Computed values

Task: estimate the DFT (PBEsol) result for tetragonal Ca1 Cd1 Hg6 S8 in P-42m (external pressure of 4 GPa).
Answer: volume per atom 24.2 Å³ per atom

Task: estimate the rigid-ion Morse (force field) result for orthorhombic Ge3 O8 Si1 in Immm.
Answer: volume per atom 9.1 Å³ per atom

Task: estimate the DFT (PBE) result for tetragonal O6 Pb1 Sr1 Ti2 in I-42m (+1.5% (110) biaxial strain).
Answer: volume per atom 12.6 Å³ per atom

Q: What does DFT (PBEsol) give for orthorhombic Co2Si?
A: The volume per atom is 10.2 Å³ per atom.
As measured, Co2Si (Pnma) has a volume of 10.89 Å³/atom (diffraction).

Task: estimate the GFN1-xTB (tight binding) result for cubic AlP.
Answer: volume per atom 21.5 Å³ per atom

Q: What does DFT (r2SCAN) give for monoclinic Al1 N4 Sc3 in P2_1/m (-2.4% (001) biaxial strain)?
A: The volume per atom is 10.3 Å³ per atom.

Q: What does DFT (LDA) give for orthorhombic As2 In5 P2 Sb1 in Imm2 (-3% (001) biaxial strain)?
A: The volume per atom is 26.8 Å³ per atom.

Task: estimate the DFT (PBEsol) result for orthorhombic Mo2 Nb1 Si8 Zr1 in Amm2.
Answer: volume per atom 14.6 Å³ per atom

Task: estimate the DFT (r2SCAN) result for TaNb2Bi3 in Cm.
Answer: volume per atom 22.9 Å³ per atom

Task: estimate the AM05 result for CuInW2O8 in C2/c.
Answer: volume per atom 11.6 Å³ per atom
Measurements on it find a volume of 11.68 Å³/atom (diffraction).

Task: estimate the SevenNet-l3i5 (machine-learned potential) result for Sc3InN4 in C2/c.
Answer: volume per atom 11.9 Å³ per atom

Task: estimate the DFT (LDA) result for rhombohedral B4 Ge1 in R-3m.
Answer: volume per atom 9.3 Å³ per atom

Q: What does DFT (PBE) give for NiPt in Pm-3m (at 1.5 GPa)?
A: The volume per atom is 13.2 Å³ per atom.

Task: estimate the SevenNet-l3i5 (machine-learned potential) result for tetragonal F7 Rb3 Ti1 in P4/mbm (-0.5% (001) biaxial strain).
Answer: volume per atom 18.8 Å³ per atom
Measurements on unstrained F7 Rb3 Ti1 (P4/mbm) find a volume of 18.28 Å³/atom (diffraction).

Task: estimate the DFT (PBEsol) result for rhombohedral Mo1 Na1 O2 in R-3m (+2.4% (0001) biaxial strain).
Answer: volume per atom 10.6 Å³ per atom

Task: estimate the AM05 result for MnP-type NiSi in Pnma (-0.5% uniaxial strain along [010]).
Answer: volume per atom 11.7 Å³ per atom
In experiments on unstrained NiSi (Pnma), the volume is 12.09 Å³/atom (diffraction).